Computed values

- BaLaN4 (C2): DFT-LDA density of states within about 0.2 eV of the Fermi level 0.545 states/eV per atom
- Ir₂PtNi (I4̄m2), biaxially strained by +1.5% in the (001) plane: DFT (r2SCAN) density of states within about 0.2 eV of the Fermi level 1.172 states/eV per atom, mean Fermi velocity 3.402 10⁵ m/s, energy relative to the unstrained cell 9.076 meV/atom, mean in-plane stress, positive in tension 6.733 GPa
- Sn₃Pb₃Si₂ (P3m1), biaxially strained by -0.5% in the (0001) plane: hybrid DFT (HSE06) density of states within about 0.2 eV of the Fermi level 0.165 states/eV per atom, energy relative to the unstrained cell 0.538 meV/atom, mean in-plane stress, positive in tension -0.479 GPa
- CaCuGe (P6̄m2), with the lattice vectors of SrCuGe: HISS density of states within about 0.2 eV of the Fermi level 0.416 states/eV per atom, mean Fermi velocity 7.183 10⁵ m/s
- Ca₂HfZrSbP₃ (Pm), biaxially strained by -1% in the (001) plane: r²SCAN+SOC density of states within about 0.2 eV of the Fermi level 0.148 states/eV per atom
- AuCu (Pmmn): DFT (r2SCAN) density of states within about 0.2 eV of the Fermi level 0.260 states/eV per atom, mean Fermi velocity 10.51 10⁵ m/s, shear modulus (Hill average) 28.75 GPa, Young's modulus (Hill average) 81.05 GPa, Poisson's ratio (Hill average) 0.410, longitudinal speed of sound in a polycrystal 3.571 km/s; vs expt.: AuCu (fcc, Fm-3m): Young's modulus 102.97 GPa (polycrystal)
- Hf₂TiNbN₄ (P3m1): r²SCAN+rVV10 density of states within about 0.2 eV of the Fermi level 0.378 states/eV per atom
- YZrLi₂ (Fm3̄m): rev-vdW-DF2 density of states within about 0.2 eV of the Fermi level 1.374 states/eV per atom, mean Fermi velocity 2.272 10⁵ m/s
- PrAuSn (P63mc), on the lattice of PrAuGe: PBEsol+SOC density of states within about 0.2 eV of the Fermi level 2.339 states/eV per atom, largest spin moment on one atom 1.879 μB, largest orbital moment on one atom, in size 1.704 μB
- Cd2Cu2SiGe (P-6m2): DFT (r2SCAN) (remark: doubtful: it relaxed to a cell whose proportions differ from the given one's by over 8%) density of states within about 0.2 eV of the Fermi level 0.422 states/eV per atom, shear modulus (Hill average) 8.67 GPa, Young's modulus (Hill average) 25.04 GPa, elastic constant C11 145.2 GPa, elastic constant C12 91.14 GPa, elastic constant C13 61.45 GPa
- MgAuP (P4/nmm): DFT (r2SCAN) density of states within about 0.2 eV of the Fermi level 0.069 states/eV per atom
- Sr₂AgMg (P4/mmm): DFT (r2SCAN) density of states within about 0.2 eV of the Fermi level 0.854 states/eV per atom, Drude plasma energy (mean over directions) 4.597 eV, Drude plasma energy (in the basal plane) 4.719 eV, resistivity times mean free path, ρλ (mean over directions) 14.89 10⁻¹⁶ Ω m², resistivity times mean free path, ρλ (in the basal plane) 14.27 10⁻¹⁶ Ω m², resistivity times mean free path, ρλ (along c) 16.31 10⁻¹⁶ Ω m²
- PtCu2 (Fm-3m): DFT (r2SCAN) density of states within about 0.2 eV of the Fermi level 0.391 states/eV per atom, mean Fermi velocity 3.572 10⁵ m/s
- InGa3P3Bi (R3m): DFT (r2SCAN) density of states within about 0.2 eV of the Fermi level 0.067 states/eV per atom
- SrZnGa (Imm2): HSE03+SOC density of states within about 0.2 eV of the Fermi level 0.361 states/eV per atom
- Zr₄AgZn (P4/mmm), with the lattice vectors of Ti₄AgZn: TPSS density of states within about 0.2 eV of the Fermi level 0.716 states/eV per atom
- Mg3ZnNi2In3 (P-62m): optPBE-vdW density of states within about 0.2 eV of the Fermi level 0.291 states/eV per atom
- monoclinic WP₂, biaxially strained by -1.5% in the (100) plane: DFT (PBEsol) density of states within about 0.2 eV of the Fermi level 0.286 states/eV per atom, energy relative to the unstrained cell 8.502 meV/atom, mean in-plane stress, positive in tension -6.342 GPa
- Ti2Pd3 (C2/m): DFT (r2SCAN) density of states within about 0.2 eV of the Fermi level 0.954 states/eV per atom
- Ag₃BiTe₄ (I4̄2m): hybrid DFT (HSE06) density of states within about 0.2 eV of the Fermi level 0.210 states/eV per atom
- La2Co2PbSi (P4mm): hybrid DFT (HSE06) density of states within about 0.2 eV of the Fermi level 0.221 states/eV per atom, spin polarisation near the Fermi level -11.34 %, largest spin moment on one atom 1.966 μB
- PdIn₂ (P4/mmm): optB88-vdW density of states within about 0.2 eV of the Fermi level 0.373 states/eV per atom, mean Fermi velocity 9.941 10⁵ m/s
- CaLaZn₄ (Imm2): DFT (r2SCAN) density of states within about 0.2 eV of the Fermi level 0.675 states/eV per atom
- D019 Fe3Ga (P63/mmc), +1.6% biaxial strain in the (10-10) plane, other dimensions held: hybrid DFT (HSE06) density of states within about 0.2 eV of the Fermi level 0.398 states/eV per atom, spin polarisation near the Fermi level -27.88 %, largest spin moment on one atom 3.137 μB; vs expt.: unstrained Fe3Ga (Fm-3m): ordered moment 1.7 μB (for Fe)